InSm2Ge2 in P4/mbm, no. 127 by r²SCAN+rVV10 => volumetric mass density 7.94 g/cm3, energy above the convex hull of competing phases -18 meV per atom, DOS(EF) 0.41 per eV per atom
TiW3N4 in Pm-3m by r2SCAN => volumetric mass density 13.57 g/cm3, energy above the convex hull of competing phases 539 meV per atom, DOS(EF) 0.58 per eV per atom
Pt2S3 in R-3m, no. 166 by Ziman's formula (on r²SCAN's electron-phonon coupling, with PBEsol's spin-orbit correction) => (1/ρ)(dρ/dT) of the phonon-limited resistivity at 300 K in r2SCAN with any SOC correction 0.369 % per K
Ni13Ti3 in P4/mmm, no. 123, (0 0 1) surface by PBEsol => surface energy σ 2.55 J m-2
RhPtTe3 in R-3m, no. 166 by r²SCAN+rVV10 => computed energy gap 0.00 eV
Hf2Mn in Fd-3m by r2SCAN => enthalpy of formation -0.06 eV atom⁻¹
FeMn3La2Si4 in P-4m2, no. 115 by r²SCAN+DMFT at 600 K with a fixed double counting, paramagnetic, from the conductivity under 0.5 eV => ħω_p (DMFT, σ(ω) integrated from 0 to 0.5 eV) 3.09 eV
AlMnBiO5 in Pbam, no. 55 by r²SCAN+U => mean atomic volume 11.1 A^3/atom
Sn2Sb2Se5 in P-3m1, no. 164 by Boltzmann equation in r²SCAN+rVV10 => mean fractional phonon linewidth at T = 300 K from r²SCAN Boltzmann transport calculations 12.83 %
ordered ZnSe0.8S0.2 in Imm2, no. 44 by HSE06 => computed Eg (direct) 2.57 eV, computed energy gap including spin-orbit interaction 2.47 eV; vs lab value: ZnSe0.8S0.2 (P63mc): band gap 2.84 eV (nanostructure, UV-vis absorption edge)
tetragonal MoB, (1 1 4) surface by r2SCAN => surface energy σ 3.06 J m-2
Sc6HO in P-31c by revTPSS => volumetric mass density 3.33 g/cm3, DOS(EF) 1.36 per eV per atom